{"formula": "PtZn3Se3Te", "sg": "P4/mmm", "xc": "RPBE", "volume per atom [Å3/atom]": 21.4}
{"formula": "WMo2", "sg": "P-3m1", "case": "+3.6% biaxial strain in the (0001) plane", "xc": "r²SCAN", "lowest q = 0 optical phonon frequency ν_opt (minus sign if imaginary) [1/cm]": 158.7}
{"formula": "CrB-type SrSi", "sg": "Cmcm", "case": "-1.2% biaxial strain in the (100) plane", "xc": "LDA (VWN)", "calculated E_gap [eV]": 0.00}
{"formula": "rutile TiO2", "sg": "P42/mnm", "case": "+1.2% biaxial strain in the (100) plane", "xc": "GGA-PBEsol", "E_strain [meV/atom]": 2.917, "mean in-plane normal stress in the tension-positive convention [GPa]": 3.901}
{"formula": "MgInAlO4", "sg": "R3m", "xc": "HSE06+D4", "calculated min. direct gap [eV]": 4.263}
{"formula": "MgZn3O4", "sg": "Cm", "case": "P3m1 order", "xc": "HSE06@PBE", "calculated E_gap [eV]": 3.08, "lab value": "MgZn3O4 (alloy, P63mc): band gap 3.83 eV (film, optical absorption)"}
{"formula": "KLaSn2O6 (potassium lanthanum tin oxide)", "sg": "P4/mmm", "xc": "GGA-PBEsol", "volume per atom [Å3/atom]": 13.4}
{"formula": "ordered Hg0.5Zn0.5S", "sg": "P3m1", "case": "ε_biax = +2% in the (11-20) plane", "xc": "PET-OMat-S (machine-learned potential)", "volume per atom [Å3/atom]": 23.9}
{"formula": "lithium manganese(III) oxide", "sg": "R3m", "xc": "GGA-PBE", "remark": "not the ground state", "a [angstrom]": 2.961, "cell length c [angstrom]": 15.29, "volumetric mass density [g/cm^3]": 4.027, "mean nearest-neighbour distance [angstrom]": 2.060, "lab value": "LiMnO2 (orthorhombic, Pmmn): density 4.2 g/cm³"}
{"formula": "calcium digermanide", "sg": "P-3m1", "xc": "PET-OMat-S (machine-learned potential)", "enthalpy of formation [eV per atom]": -0.48}
{"formula": "A-site-ordered perovskite calcium copper ruthenate", "xc": "GGA-PBE", "volumetric mass density [g/cm^3]": 6.599, "mean nearest-neighbour distance [angstrom]": 1.983, "a [angstrom]": 7.466, "average of the 12 shortest interatomic distances from the Ca site [angstrom]": 2.628, "lab value": "a = 7.421 Å (295 K, powder X-ray diffraction)"}
{"formula": "wurtzite copper(I) iodide", "case": "uniaxially strained by +3% along [0001]", "xc": "GGA-PBE", "lowest q = 0 optical phonon frequency ν_opt (minus sign if imaginary) [1/cm]": 43.35}